Compound  Symmetry  System  measured  Method  Volume per atom [Å3/atom]
Zn2MoO5  C2  -  -  hybrid DFT (HSE06)  12.3
double perovskite Sr2AlTaO6  Fm-3m  +1% biaxial strain in the (110) plane  -  PET-OMAD-S (machine-learned potential)  11.9
FePtNi$_{14}$  Amm2, no. 38  -  -  EAM (force field)  11.1
IrPt  I4$_{1}$/amd, no. 141  -  -  r2SCAN-L  15.1
Ni7AuIn4  P-6m2  -  -  DFT-PBEsol  14.3
Fr$_{4}$CdP$_{2}$  R$\bar{3}$m, no. 166  -  -  hybrid DFT (HSE06)  48.1
Ti$_{2}$ZnGa  P4/mmm, no. 123  biaxial ε$_{∥}$ = +3.6%, (001) plane  -  DFT-PBEsol  15.3
NbS$_{2}$  R$\bar{3}$m, no. 166  -  -  HSE06+D3(BJ)  18.4
W$_{3}$Ti$_{2}$Si$_{2}$C$_{7}$  R3m, no. 160  P = 1.5 GPa  -  DFT (r2SCAN)  12.1
CoC$_{4}$N$_{2}$H$_{4}$Cl$_{2}$  Cmmm, no. 65  -  volume = 11.60 Å³/atom (180 K, diffraction)  rVV10  11.0
LiZn$_{2}$ScO$_{4}$  Ama2, no. 40  -  -  MACE-MPA-0 (machine-learned potential)  12.5
Si$_{4}$H$_{8}$N$_{2}$S$_{2}$  C2/c, no. 15  biaxial ε$_{∥}$ = -2%, (100) plane  -  rVV10  13.4